Computed values

With PBE+D3(BJ), we obtain for orthorhombic Cd1 O6 Sn5 (Pmm2) (-1.5% biaxial strain in the (001) plane) a lattice constant a of 3.790 Å, a lattice constant b of 11.26 Å, a lattice constant c of 4.702 Å, a density of 6.636 g/cm³, a mean distance to the nearest neighbour of 2.178 Å and a shortest distance from O to its first shell of neighbours of 2.142 Å. With LDA, we obtain for rhombohedral Ir1 Ni1 Pt2 Si2 (R-3m) (at 8 GPa) a lattice constant a of 3.289 Å, a lattice constant c of 26.71 Å, a density of 13.89 g/cm³, a mean distance to the nearest neighbour of 2.352 Å, a shortest distance from Ir to its first shell of neighbours of 2.678 Å and a longest distance from Ir to its first shell of neighbours of 2.678 Å. Calculations on monoclinic Pb6 S3 Se1 Te2 (P2/m) (+1.5% biaxial strain in the (001) plane) with PBE yield a lattice constant a of 7.760 Å, a lattice constant b of 4.478 Å, a lattice constant c of 10.64 Å, a density of 7.518 g/cm³, a mean distance to the nearest neighbour of 3.084 Å and a shortest distance from S to its first shell of neighbours of 3.006 Å. Calculations on orthorhombic Mo1 Ta1 Ti1 W1 (Pmmn) (-3% uniaxial strain along [100]) with r²SCAN yield a lattice constant a of 3.117 Å, a lattice constant b of 4.617 Å, a lattice constant c of 9.027 Å, a density of 13.00 g/cm³, a mean distance to the nearest neighbour of 2.706 Å and a shortest distance from Ta to its first shell of neighbours of 2.729 Å. In experiments on La1 O3 Sc1 (perovskite, Pnma), the density is 5.786 g/cm³ (from unit-cell volume). Calculations on tetragonal La1 O3 Sc1 (I4/mcm) with PBE yield a lattice constant a of 5.736 Å, a lattice constant c of 8.173 Å, a density of 5.728 g/cm³, a mean distance to the nearest neighbour of 2.162 Å and a shortest distance from Sc to another atom of 2.043 Å. Calculations on monoclinic Al2 Eu1 Ga2 O7 (C2/c) with PBE+U yield a lattice constant a of 13.42 Å, a lattice constant b of 9.210 Å, a lattice constant c of 5.685 Å and a β of the conventional cell of 105.5 °. Calculations on orthorhombic Au1 Si4 (Ccce) with PBEsol yield a lattice constant a of 5.590 Å, a lattice constant b of 10.14 Å, a lattice constant c of 5.638 Å, a density of 6.429 g/cm³, a mean distance to the nearest neighbour of 2.450 Å and a shortest distance from Si to its first shell of neighbours of 2.417 Å. Calculations on trigonal Ag2 Al5 Co1 (P-3m1) (-0.8% uniaxial strain along [0001]) with PBE yield a lattice constant a of 2.873 Å, a lattice constant c of 17.49 Å, a density of 5.440 g/cm³, a mean distance to the nearest neighbour of 2.694 Å, a shortest distance from Al to its first shell of neighbours of 2.438 Å and a longest distance from Al to its first shell of neighbours of 2.873 Å. Calculations on orthorhombic Ba3 O9 Ti2 Zr1 (Cmmm) (-0.8% uniaxial strain along [100]) with PBE yield a lattice constant a of 5.742 Å, a lattice constant b of 17.39 Å, a lattice constant c of 4.132 Å, a density of 5.981 g/cm³, a mean distance to the nearest neighbour of 2.175 Å and a shortest distance from O to its first shell of neighbours of 1.974 Å. Calculations on trigonal Al2 B2 N3 Sb1 (P3m1) with PBEsol yield a lattice constant a of 3.119 Å, a lattice constant c of 10.52 Å, a density of 4.483 g/cm³, a mean distance to the nearest neighbour of 1.736 Å, a shortest distance from Al to its first shell of neighbours of 1.891 Å and a longest distance from Al to its first shell of neighbours of 1.901 Å. Calculations on Cd2ZnSeTe2 (Imm2) with r²SCAN yield a lattice constant a of 4.410 Å, a lattice constant b of 4.444 Å, a lattice constant c of 18.83 Å, a density of 5.619 g/cm³, a mean distance to the nearest neighbour of 2.671 Å and a shortest distance from Se to its first shell of neighbours of 2.538 Å. With PBE, we obtain for tetragonal C1 Ge4 Si5 (I-4m2) (+2% biaxial strain in the (001) plane) a lattice constant a of 3.852 Å, a lattice constant c of 26.52 Å, a density of 3.740 g/cm³, a mean distance to the nearest neighbour of 2.319 Å, a shortest distance from Ge to its first shell of neighbours of 2.388 Å and a longest distance from Ge to its first shell of neighbours of 2.396 Å. With PBEsol, we obtain for In2AlAs3 (I-4m2) a lattice constant a of 4.210 Å, a lattice constant c of 17.82 Å, a density of 5.064 g/cm³ and a mean distance to the nearest neighbour of 2.553 Å. With PBE, we obtain for tetragonal ordered Hf0.5Zr0.5O2 (I41/amd) a lattice constant a of 5.100 Å, a lattice constant c of 10.20 Å, a density of 8.355 g/cm³ and a mean distance to the nearest neighbour of 2.205 Å. Calculations on cubic Al4 Mg1 O8 Zn1 (F-43m) (+1.5% biaxial strain in the (111) plane) with PBEsol yield a lattice constant a of 8.161 Å, a density of 3.980 g/cm³, a mean distance to the nearest neighbour of 1.932 Å, a shortest distance from O to its first shell of neighbours of 1.922 Å, a longest distance from O to its first shell of neighbours of 1.973 Å and a strain normal to the (111) plane of -0.797 %. With PBE, we obtain for tetragonal Ni3 P8 Ti4 (P-4m2) (-1.6% biaxial strain in the (001) plane) a lattice constant a of 3.427 Å, a lattice constant c of 17.16 Å, a density of 5.068 g/cm³, a mean distance to the nearest neighbour of 2.372 Å, a shortest distance from Ni to its first shell of neighbours of 2.176 Å and a longest distance from Ni to its first shell of neighbours of 2.423 Å. Calculations on cubic Al1 Co1 Mn1 Mo1 (P-43m) with PBE yield a lattice constant a of 5.873 Å. Experiment gives unstrained SiC (8H1 (ccch stacking), P63mc) a = 3.079, c = 20.147 Å. Experiment gives unstrained SiC (mixed 4H and 6H, P63mc) a density of 3.21 g/cm³ (ceramic, sintered with 1.5 wt% C added, about 0.6 wt% O in powder). Calculations on 8H-SiC (+1% biaxial strain in the (0001) plane) with PBEsol yield a lattice constant a of 3.110 Å, a lattice constant c of 20.09 Å, a density of 3.164 g/cm³, a mean distance to the nearest neighbour of 1.891 Å, a shortest distance from C to its first shell of neighbours of 1.890 Å and a longest distance from C to its first shell of neighbours of 1.901 Å. With PBE, we obtain for monoclinic C4 Ta3 W1 (C2/m) a lattice constant a of 10.43 Å, a lattice constant b of 3.144 Å, a lattice constant c of 5.465 Å, a density of 14.59 g/cm³, a mean distance to the nearest neighbour of 2.211 Å and a β of the conventional cell of 100.0 °. Calculations on monoclinic B4 N3 P1 (Cm) (+1.5% biaxial strain in the (001) plane) with PBEsol yield a lattice constant a of 10.37 Å, a lattice constant b of 2.745 Å, a lattice constant c of 4.741 Å, a density of 3.244 g/cm³, a mean distance to the nearest neighbour of 1.640 Å and a shortest distance from P to its first shell of neighbours of 1.806 Å. With PBE, we obtain for trigonal As1 Ga1 In1 Sb1 (P3m1) a lattice constant a of 4.373 Å, a lattice constant c of 14.45 Å, a density of 5.289 g/cm³ and a mean distance to the nearest neighbour of 2.623 Å. With PBEsol, we obtain for hexagonal C2 Si1 Ta1 (P63mc) (+3.6% biaxial strain in the (0001) plane) a lattice constant a of 3.321 Å, a lattice constant c of 10.67 Å, a density of 7.598 g/cm³, a mean distance to the nearest neighbour of 1.981 Å, a shortest distance from Si to its first shell of neighbours of 1.945 Å and a longest distance from Si to its first shell of neighbours of 1.974 Å. With r²SCAN, we obtain for orthorhombic Bi1 O4 Se2 Y3 (Amm2) (-1% biaxial strain in the (010) plane) a lattice constant a of 5.370 Å, a lattice constant b of 5.458 Å, a lattice constant c of 11.98 Å, a density of 6.596 g/cm³, a mean distance to the nearest neighbour of 2.424 Å and a shortest distance from Y to its first shell of neighbours of 2.221 Å. With PBE, we obtain for cubic ordered Al0.75In0.25P (P-43m) (P-43m order) a lattice constant a of 5.612 Å, a density of 3.004 g/cm³ and a mean distance to the nearest neighbour of 2.414 Å. In experiments on Cr3Te4 (monoclinic, C2/m), a = 14.02, b = 3.94, c = 6.87 Å (powder XRD, on the paper's own axes). Calculations on monoclinic Cr3Te4 (spins ferromagnetic) with PBEsol yield a lattice constant a of 13.69 Å, a lattice constant b of 3.921 Å, a lattice constant c of 6.836 Å, a density of 6.860 g/cm³, a mean distance to the nearest neighbour of 2.697 Å and a β of the conventional cell of 118.4 °. As measured, ZrNi (Cmcm) has a = 3.262, b = 9.972, c = 4.103 Å (orthorhombic Cmcm, 300 K, powder XRD, on the paper's own axes). Calculations on B33 ZrNi (Cmcm) with r²SCAN yield a lattice constant a of 3.270 Å, a lattice constant b of 10.00 Å, a lattice constant c of 4.044 Å, a density of 7.528 g/cm³, a mean distance to the nearest neighbour of 2.638 Å and a shortest distance from Ni to its first shell of neighbours of 2.618 Å. Calculations on Ta6CN2 (C2/m) (-1.2% biaxial strain in the (001) plane) with r²SCAN yield a lattice constant a of 11.02 Å, a lattice constant b of 3.063 Å, a lattice constant c of 7.342 Å, a density of 15.51 g/cm³, a mean distance to the nearest neighbour of 2.172 Å and a shortest distance from Ta to its first shell of neighbours of 2.171 Å. Experimentally, PbSe (Fm-3m) has a = 6.124 Å (halite, 298 K) and a density of 8.2 g/cm³ (clausthalite). With PBEsol, we obtain for rock-salt PbSe (Fm-3m) a lattice constant a of 6.103 Å, a density of 8.362 g/cm³, a mean distance to the nearest neighbour of 3.051 Å, a shortest distance from Pb to its first shell of neighbours of 3.051 Å and a longest distance from Pb to its first shell of neighbours of 3.051 Å. Calculations on tetragonal Cd1 Mg1 O3 Sn1 (P4mm) with PBE+D3(BJ) yield a lattice constant a of 3.964 Å, a lattice constant c of 10.79 Å, a density of 5.945 g/cm³, a mean distance to the nearest neighbour of 2.126 Å, a shortest distance from O to its first shell of neighbours of 1.986 Å and a longest distance from O to its first shell of neighbours of 2.287 Å. In the lab, unstrained LiO (hexagonal, P63/mmc) shows a density of 2.36 g/cm³. In the lab, unstrained LiO (P63/mmc) shows a = 3.164, c = 7.724 Å (diffraction). With PBEsol, we obtain for hexagonal LiO (+0.75% biaxial strain in the (0001) plane) a lattice constant a of 3.149 Å, a lattice constant c of 7.549 Å, a density of 2.350 g/cm³, a mean distance to the nearest neighbour of 1.793 Å, a shortest distance from O to its first shell of neighbours of 1.531 Å and a longest distance from O to its first shell of neighbours of 1.531 Å. Calculations on tetragonal As1 Cs1 Fe2 Si1 (I4mm) (+1.5% biaxial strain in the (001) plane) with PBEsol yield a lattice constant a of 3.723 Å, a lattice constant c of 15.19 Å, a density of 5.482 g/cm³, a mean distance to the nearest neighbour of 2.540 Å, a shortest distance from Cs to its first shell of neighbours of 3.567 Å and a longest distance from Cs to its first shell of neighbours of 3.723 Å. When C5 Ti8 (R-3m) is measured, a = 6.115, c = 14.9 Å (trigonal ordered). With PBE, we obtain for rhombohedral C5 Ti8 (R-3m) a lattice constant a of 6.135 Å, a lattice constant c of 14.88 Å, a density of 4.552 g/cm³, a mean distance to the nearest neighbour of 2.115 Å, a shortest distance from Ti to its first shell of neighbours of 2.105 Å and a longest distance from Ti to its first shell of neighbours of 2.166 Å.